tetragonal Ti5Re4Al in P4/mmm | DFT (r2SCAN) | G: 79 GPa | modulus of elasticity: 210 GPa
orthorhombic SrRh2O4 in Pnma | DFT (r2SCAN) | formation enthalpy: -1.60 eV per atom
orthorhombic ScMg3Pt4 in Pmma | DFT (r2SCAN) | G: 38 GPa | modulus of elasticity: 104 GPa
A-type yttrium(III) oxide in P-3m1 | DFT (r2SCAN) | density: 5.54 g/cc | energy above the lowest-energy combination of other phases: 55 meV/atom | cohesive energy of the solid: 7.17 eV per atom; vs measured: Y2O3 (Ia-3): cohesive energy = 7.257 eV per atom (heats of formation); Y2O3 (cubic, Ia-3): density = 5.03 g/cm³ (X-ray density)
SrCuZnF7 in P21/c | r2SCAN+U | Λ_50 (r2SCAN+U phonon BTE, 300 K): 10.1 nm | r2SCAN+U BTE 4ph share of heat-carrying phonon scattering at T = 300 K: 10.4 %
cubic bismuth monotelluride in Fm-3m | r2SCAN+rVV10 | mean atomic volume: 33.2 Å³ per atom; vs measured: volume = 33.85 Å³/atom (diffraction)
triclinic KCdGeAs2 in P-1 | r2SCAN+rVV10, averaged at 300 K | average effective mass of holes: 0.90 m_e
hexagonal TbPdAl, (11-21) surface | DFT (r2SCAN) | γ_surf: 1.30 J m-2
rhombohedral Rb2Ba(CO3)2 in R-3m, start: r²SCAN | GW (G0W0 from r2SCAN) | theoretical E_g: 6.76 eV
monoclinic BaV4O9 in P2/c | r2SCAN+U | formation enthalpy: -2.67 eV per atom
kyawthuite (BiSbO4) in C2/c, (100) surface | DFT (r2SCAN) | VBM depth below vacuum: 5.63 eV
rhombohedral AlGeSe in R-3m, carriers: holes, per-atom: 0.05 | DFT (PBEsol) | critical temperature for superconductivity with p-type doping of 0.05 holes per atom: 0.4 K | superconducting transition temperature from anisotropic theory with 0.05 holes per atom: 0.6 K | EPC constant λ for p-type doping of 0.05 holes/atom: 0.40 | logarithmic average phonon frequency ω_log at 0.05 holes per atom: 12.1 meV